Calculated properties

Within DFT-PBEsol, tetragonal NiCuSn in I4mm, tetragonal is found to have a DOS within ~0.2 eV of EF of 0.380 states/eV per atom, a Fermi velocity averaged over the Fermi surface of 7.312 10⁵ m/s, a G_VRH of 32.31 GPa, a modulus of elasticity (Hill average) of 89.90 GPa, a C11 of 148.5 GPa and a C12 of 130.5 GPa.
Within DFT (r2SCAN), rutile-type RuO₂ is found to have a DOS within ~0.2 eV of EF of 0.479 states/eV per atom.
As measured, unstrained TaC (Fm-3m) has a plasma energy of 7.9 eV (fit to optical phase data). Within DFT-PBEsol, rock-salt TaC in Fm-3m (+0.8% biaxial strain in the (001) plane) is found to have a DOS within ~0.2 eV of EF of 0.318 states/eV per atom, a Fermi velocity averaged over the Fermi surface of 9.512 10⁵ m/s, a ħω_p (directional average) of 8.235 eV, an unscreened plasma energy in the basal plane of 8.233 eV, a bare c-axis plasma frequency ωp,c of 8.238 eV and a (ρλ)_avg over directions of 6.977 10⁻¹⁶ Ω m².
Experiment gives Na (Im-3m) at ambient pressure a plasma energy of 5.7 eV (Drude fit to optical data). body-centered cubic Na (at 4 GPa) was studied in WC, where its DOS within ~0.2 eV of EF equals 0.381 states/eV per atom, its Fermi velocity averaged over the Fermi surface equals 11.64 10⁵ m/s, its ħω_p (directional average) equals 6.972 eV and its (ρλ)_avg over directions equals 11.47 10⁻¹⁶ Ω m².
ScCu2Al in Fm-3m was studied in DFT (LDA), where its DOS within ~0.2 eV of EF equals 0.383 states/eV per atom, its Fermi velocity averaged over the Fermi surface equals 5.742 10⁵ m/s, its G_VRH equals 58.23 GPa, its modulus of elasticity (Hill average) equals 152.2 GPa, its C11 equals 180.2 GPa and its C12 equals 107.5 GPa.
In the lab, Pt (Fm-3m) shows a plasma energy of 5.15 eV (Drude fit by eye to infrared optical constants). Within DFT-PBEsol, cubic Pt in Fm3̄m, cubic is found to have a DOS within ~0.2 eV of EF of 1.764 states/eV per atom, a Fermi velocity averaged over the Fermi surface of 4.378 10⁵ m/s, a ħω_p (directional average) of 8.881 eV and a (ρλ)_avg over directions of 3.454 10⁻¹⁶ Ω m².
TaAl in P-3m1 was studied in DFT (r2SCAN), where its DOS within ~0.2 eV of EF equals 0.558 states/eV per atom and its Fermi velocity averaged over the Fermi surface equals 4.520 10⁵ m/s.
Experimentally, K (Im-3m) has a plasma energy of 3.9 eV. cubic K in Im3̄m, cubic was studied in DFT-PBE, where its DOS within ~0.2 eV of EF equals 0.654 states/eV per atom, its Fermi velocity averaged over the Fermi surface equals 9.066 10⁵ m/s, its ħω_p (directional average) equals 4.639 eV and its (ρλ)_avg over directions equals 20.34 10⁻¹⁶ Ω m².
Measurements on unstrained Al (Fm-3m) find a plasma energy of 14.98 eV, a plasma energy of 14.76 eV (Drude parameter), a plasma energy of 15.2 eV (from fit of measured dielectric function to free-electron model, optical) and a product of resistivity and mean free path of 7.6 10⁻¹⁶ Ω m² (single crystal, by Fuchs' model, residual resistivity against thickness). Al in Fm-3m (-1% uniaxial strain along [001]) was studied in DFT-PBEsol, where its DOS within ~0.2 eV of EF equals 0.403 states/eV per atom, its Fermi velocity averaged over the Fermi surface equals 14.26 10⁵ m/s, its ħω_p (directional average) equals 12.39 eV, its unscreened plasma energy in the basal plane equals 12.44 eV, its bare c-axis plasma frequency ωp,c equals 12.29 eV and its (ρλ)_avg over directions equals 5.085 10⁻¹⁶ Ω m².
Within AM05, orthorhombic NiB in Cmcm, orthorhombic (-3.6% biaxial strain in the (100) plane) is found to have a DOS within ~0.2 eV of EF of 0.298 states/eV per atom, a Fermi velocity averaged over the Fermi surface of 4.265 10⁵ m/s, a strain energy per atom of 27.45 meV per atom and an avg. in-plane stress (+ = tension) of -17.00 GPa.
Within DFT (r2SCAN), orthorhombic NiCuAl in Imm2, orthorhombic is found to have a DOS within ~0.2 eV of EF of 0.438 states/eV per atom and a Fermi velocity averaged over the Fermi surface of 6.520 10⁵ m/s.
Within DFT-PBE, hexagonal ScAuGe in P6₃mc, hexagonal (at 5 GPa) (remark: doubtful) is found to have a DOS within ~0.2 eV of EF of 0.179 states/eV per atom.
Experimentally, unstrained In (I4/mmm) has a plasma energy of 10.9 eV (unrestricted Drude plus two-Lorentz fit). body-centered tetragonal In (+2% uniaxial strain along [100]) was studied in DFT-PBE, where its DOS within ~0.2 eV of EF equals 0.466 states/eV per atom, its Fermi velocity averaged over the Fermi surface equals 14.20 10⁵ m/s, its ħω_p (directional average) equals 10.07 eV, its (ρλ)_avg over directions equals 7.385 10⁻¹⁶ Ω m² and its σ (uniaxial, tension positive) equals 0.207 GPa.
Within LDA (VWN), rock-salt YS in Fm-3m (+1.6% biaxial strain in the (001) plane) is found to have a DOS within ~0.2 eV of EF of 0.450 states/eV per atom and a Fermi velocity averaged over the Fermi surface of 8.746 10⁵ m/s.
Within revPBE, NbPt in P63/mmc is found to have a DOS within ~0.2 eV of EF of 0.986 states/eV per atom and a Fermi velocity averaged over the Fermi surface of 3.520 10⁵ m/s.
Within DFT (LDA), ε-Ti2N in P42/mnm (+0.8% uniaxial strain along [110]) is found to have a DOS within ~0.2 eV of EF of 0.475 states/eV per atom, a strain energy per atom of 0.852 meV per atom and a σ (uniaxial, tension positive) of 3.197 GPa.
hcp Sn was studied in revPBE, where its DOS within ~0.2 eV of EF equals 0.514 states/eV per atom.
B2 AgCd (-2.4% uniaxial strain along [111]) was studied in rev-vdW-DF2, where its DOS within ~0.2 eV of EF equals 0.246 states/eV per atom and its Fermi velocity averaged over the Fermi surface equals 15.58 10⁵ m/s.
NbWMo2 in Fm-3m was studied in DFT-PBEsol, where its DOS within ~0.2 eV of EF equals 0.489 states/eV per atom, its Fermi velocity averaged over the Fermi surface equals 6.960 10⁵ m/s, its G_VRH equals 120.9 GPa, its modulus of elasticity (Hill average) equals 315.6 GPa, its C11 equals 481.4 GPa and its C12 equals 163.2 GPa.
tetragonal LaIrSi₃ in I4mm, tetragonal (+2% biaxial strain in the (001) plane, other dimensions held) was studied in DFT-PBEsol, where its DOS within ~0.2 eV of EF equals 0.336 states/eV per atom, its ħω_p (directional average) equals 3.865 eV, its unscreened plasma energy in the basal plane equals 3.846 eV, its bare c-axis plasma frequency ωp,c equals 3.905 eV, its (ρλ)_avg over directions equals 19.39 10⁻¹⁶ Ω m² and its resistivity–mean free path product in the basal plane equals 20.11 10⁻¹⁶ Ω m².
Within rSCAN, tetragonal TiTaZrAl₅ in P4/mmm, tetragonal is found to have a DOS within ~0.2 eV of EF of 0.386 states/eV per atom.
Within DFT-PBEsol, InAl2P2Sb in P3m1 (on the lattice of InAl2P2As) is found to have a DOS within ~0.2 eV of EF of 0.168 states/eV per atom.
tetragonal LaAgSb₂ in P4/nmm, tetragonal (at 8 GPa) was studied in DFT-PBEsol, where its DOS within ~0.2 eV of EF equals 0.280 states/eV per atom, its G_VRH equals 47.90 GPa, its modulus of elasticity (Hill average) equals 124.6 GPa, its C11 equals 167.0 GPa, its C12 equals 89.06 GPa and its C13 equals 83.59 GPa.
Within DFT (r2SCAN), tetragonal WGeC₂ in P4̄m2, tetragonal is found to have a DOS within ~0.2 eV of EF of 0.474 states/eV per atom, a Fermi velocity averaged over the Fermi surface of 5.611 10⁵ m/s, a ħω_p (directional average) of 5.872 eV, an unscreened plasma energy in the basal plane of 6.201 eV, a bare c-axis plasma frequency ωp,c of 5.152 eV and a (ρλ)_avg over directions of 8.715 10⁻¹⁶ Ω m².
trigonal TaRuCN in P3m1, trigonal was studied in WC, where its DOS within ~0.2 eV of EF equals 0.354 states/eV per atom and its Fermi velocity averaged over the Fermi surface equals 5.795 10⁵ m/s.
HfZrCN in P3m1 (on the lattice of HfNbCN) was studied in PW91, where its DOS within ~0.2 eV of EF equals 0.294 states/eV per atom and its Fermi velocity averaged over the Fermi surface equals 5.395 10⁵ m/s.
Within DFT (r2SCAN), B2 RuGa in Pm3̄m, cubic is found to have a DOS within ~0.2 eV of EF of 0.850 states/eV per atom and a Fermi velocity averaged over the Fermi surface of 4.972 10⁵ m/s.
fluorite-type ScH2 in Fm-3m was studied in DFT (r2SCAN), where its DOS within ~0.2 eV of EF equals 0.223 states/eV per atom, its Fermi velocity averaged over the Fermi surface equals 5.922 10⁵ m/s, its ħω_p (directional average) equals 4.846 eV and its (ρλ)_avg over directions equals 12.65 10⁻¹⁶ Ω m².
Within DFT-PBEsol, cubic Li₂AuIn in F4̄3m, cubic is found to have a DOS within ~0.2 eV of EF of 0.302 states/eV per atom, a Fermi velocity averaged over the Fermi surface of 10.65 10⁵ m/s, a G_VRH of 22.28 GPa, a modulus of elasticity (Hill average) of 59.88 GPa, a C11 of 74.00 GPa and a C12 of 58.89 GPa.
AgCuSn in R3m was studied in DFT-PBEsol, where its DOS within ~0.2 eV of EF equals 0.331 states/eV per atom, its Fermi velocity averaged over the Fermi surface equals 9.404 10⁵ m/s, its G_VRH equals 21.47 GPa, its modulus of elasticity (Hill average) equals 59.67 GPa, its C11 equals 103.9 GPa and its C12 equals 76.14 GPa.
hcp Re in P6₃/mmc, hexagonal was studied in DFT-PBE, where its DOS within ~0.2 eV of EF equals 0.857 states/eV per atom and its Fermi velocity averaged over the Fermi surface equals 5.581 10⁵ m/s.
Experiment gives NbC (Fm-3m) at ambient pressure a shear modulus of 182 GPa and a Young's modulus of 580 GPa. Experiment gives NbC (rock salt, Fm-3m) at ambient pressure a C11 of 620 GPa (single crystal) and a C12 of 200 GPa (single crystal). Within DFT-PBEsol, rocksalt NbC (at 4 GPa) is found to have a DOS within ~0.2 eV of EF of 0.355 states/eV per atom, a Fermi velocity averaged over the Fermi surface of 8.285 10⁵ m/s, a G_VRH of 229.5 GPa, a modulus of elasticity (Hill average) of 561.5 GPa, a C11 of 760.1 GPa and a C12 of 127.8 GPa.